crystal & space group & case & experiment & method & result \\
\hline
triclinic NaCr2Cl6 & P1 & - & - & r²SCAN+U & maximum on-site magnetic moment 3.38 Bohr magnetons; saturation magnetic polarisation J_s 0.40 T; energy of the lowest non-ferromagnetic order relative to the ferromagnetic state 10 meV per magnetic atom \\
monoclinic Cs2ReCl4F2 & C2/m & - & - & HSE06 hybrid DFT & theoretical energy gap 3.00 eV \\
trigonal FeRuCl6 & P312 & - & - & r²SCAN+U+rVV10 & E_f -0.90 eV atom⁻¹ \\
monoclinic Tl2Pb3Se4 & C2/m & - & - & r²SCAN+rVV10 & ρ 8.04 g/cm^3; atomisation energy per atom 3.31 eV atom⁻¹ \\
Li2Ca2Cu3As3 & P63/mmc & - & - & HSE06 hybrid DFT & theoretical energy gap 0.12 eV \\
orthorhombic PbBiTh4N4 & Cmme & - & - & r²SCAN+rVV10 & ρ 9.98 g/cm^3; ΔE vs. competing phases -5 meV/atom; atomisation energy per atom 6.69 eV atom⁻¹; DOS(E_F) 0.37 per eV per atom \\
Pa3Ni3Sb4 & I-43d & no spin & - & r²SCAN+rVV10 & ρ 11.03 g/cm^3; atomisation energy per atom 5.35 eV atom⁻¹; DOS(E_F) 1.40 per eV per atom \\
monoclinic Cr(OH)Br2·H2O & Cm & - & - & r²SCAN+U+rVV10 & net magnetic moment μ 0.38 μ_B/atom \\
cubic Ti3SbH3 & Pm-3n & - & - & r²SCAN, from the elastic constants & compressional wave speed in the polycrystal 6.47 km/s; polycrystalline shear wave velocity v_s 3.80 km/s; Debye temperature θ_D calculated from elastic constants 562 K \\
monoclinic AgGa2Te3I & Cm & - & - & r2SCAN meta-GGA & V/N 33.5 Å³/atom \\
cubic SrCaPb & F-43m & - & SrCaPb (Pnma): volume 35.84 Å³/atom (diffraction) & r2SCAN meta-GGA & V/N 40.0 Å³/atom \\
tetragonal RaAc2O4 & I-42d & - & - & r2SCAN meta-GGA & ρ 9.50 g/cm^3; ΔE vs. competing phases 103 meV/atom; atomisation energy per atom 6.03 eV atom⁻¹ \\